According to PBE+rVV10L, NiCoRuHf (space group F4̄3m, no. 216) has a magnetic moment of 0.7 μ_B/atom. According to DFT-PBE, ordered Ba₀.₅Ca₀.₅TiO₃ (space group P4mm, no. 99) has a formation energy per atom of -3.1 eV/atom. According to DFT-PBEsol, HfTiCN (space group R3m, no. 160) (ε = +3.6% along [11̄00], all other strain components zero) has a N(E) within ~0.2 eV of EF of 0.319 states/eV per atom and a mean magnitude of the group velocity on the Fermi surface of 6.206 10⁵ m/s. According to HSE06@PBE, CSi₉ (space group I4̄, no. 82) has a computed energy gap of 1.4 eV. At the DFT (LDA) level, Al₂CuIr (space group P4mm, no. 99) shows a N(E) within ~0.2 eV of EF of 0.416 states/eV per atom and a mean magnitude of the group velocity on the Fermi surface of 4.208 10⁵ m/s. At the DFT-r2SCAN level, VTi₃O₈ (space group Cm, no. 8) (-1% equibiaxial strain in (001)) shows a volume per atom of 12 A^3/atom. At the r2SCAN+rVV10 level, PbSi3C3Sn (space group P3m1) (-1.6% biaxial strain in the (0001) plane) shows a total energy per atom referenced to zero strain of 10.65 meV per atom and a mean in-plane stress (negative in compression) of -7.227 GPa. According to DFT-PBEsol, HfS₂ (hafnium disulfide) (space group Fd3̄m, no. 227) has a volume per atom of 22 A^3/atom. According to DFT (LDA), BiSbTe₃ (space group Cm, no. 8) (remark: doubtful: it includes the strain energy of another functional's geometry) has a ΔE relative to the C2/m ordered structure (56% unlike pairs) of 1.205 meV per atom. At the DFT-r2SCAN level, Sc₃BN₄ (space group R3̄m, no. 166) (remark: doubtful: the cell is unstable against strain in DFT) shows a c11 of 95.21 GPa, a c12 of 469.4 GPa, a c13 of 110.8 GPa, a c33 of 471.4 GPa and a c44 of -35.87 GPa. At the DFT-PBEsol level, EuGeN2 (space group P3m1) (+2% biaxial strain in the (0001) plane, other dimensions held) shows a N(E) within ~0.2 eV of EF of 0.941 states/eV per atom, a mean magnitude of the group velocity on the Fermi surface of 0.917 10⁵ m/s, a spin polarization near EF of 87.95 %, a largest local spin magnetic moment μ_spin of 6.370 μ_B, a total energy per atom referenced to zero strain of 6.264 meV per atom and a mean in-plane stress (negative in compression) of 3.243 GPa. At the DFT (LDA) level, CoFe₃ (space group Cmmm, no. 65) (ε_[001] = -1.5%, uniaxial) shows a magnetic moment of 1.9 μ_B/atom. In experiments on unstrained CoFe3 (phase not stated), the saturation moment per atom is 2.5 μB (approximate peak value of Fe-Co alloys near this composition). At the DFT-HSE06 level, Ga₂AlN₃ (space group Cc, no. 9) shows a computed smallest valence-to-conduction band gap at the same k-point of 3.828 eV. When Ga2AlN3 (alloy, P63mc) is measured, the band gap is 4.09 eV (film, photoluminescence peak). According to DFT-PBEsol, ordered Ge₀.₂₅Si₀.₇₅ (space group P4̄m2, no. 115) has a polycrystalline shear modulus in the Voigt-Reuss-Hill approximation of 59.32 GPa, an aggregate Young's modulus Y (VRH) of 145.2 GPa, a c11 of 174.9 GPa, a c12 of 30.74 GPa and a c13 of 57.62 GPa. At the HSE06@PBE level, AlB₅N₆ (space group Amm2, no. 38) shows a computed smallest valence-to-conduction band gap at the same k-point of 4.472 eV. At the rev-vdW-DF2 level, Ge₂Au₂Te₅ (space group P3̄m1, no. 164) (ε_[11̄00] = -0.8%, uniaxial) shows a total energy per atom referenced to zero strain of 0.294 meV per atom and a stress along the uniaxial loading direction (positive for tension) of -0.481 GPa. According to DFT-PBEsol, a sheet of CoBiSbTe4 has a N(E) within ~0.2 eV of EF of 0.446 states/eV per atom, a spin polarization near EF of 62.73 % and a largest local spin magnetic moment μ_spin of 0.792 μ_B. At the LAK level, W3ReO12 (space group Amm2) shows a N(E) within ~0.4 eV of EF of 0.146 states/eV per atom. At the DFT-PBE level, Zr4CoCu (space group I422) (on the lattice of Zr4CoAu) shows a mean nearest-neighbour distance of 2.775 Å and a mean distance between the copper site and the 10 closest atoms of 2.796 Å. According to WC, MoHfN₂ (space group P6̄m2, no. 187) has a N(E) within ~0.2 eV of EF of 0.617 states/eV per atom and a mean magnitude of the group velocity on the Fermi surface of 2.920 10⁵ m/s. At the GFN1-xTB (tight binding) level, wurtzite GaN (space group P63mc) (at 9 GPa) shows a volume per atom of 12 A^3/atom. Measurements on GaN (P63mc) at ambient pressure find a volume of 11.52 Å³/atom (diffraction). According to DFT-r2SCAN, BiCd₃PAs₂ (space group P6̄m2, no. 187) has a volume per atom of 30 A^3/atom. According to DFT (LDA), TaScCl₈ (space group P2, no. 3) (remark: doubtful) has a harmonic mean of the directional hole effective masses of 2.071 m₀. According to DFT-PBE, ordered Cd₀.₅Zn₀.₅S₀.₅Se₀.₅ (space group Pmm2, no. 25) (ε_[001] = +1.6%, uniaxial) (remark: doubtful) has a static dielectric constant of 11.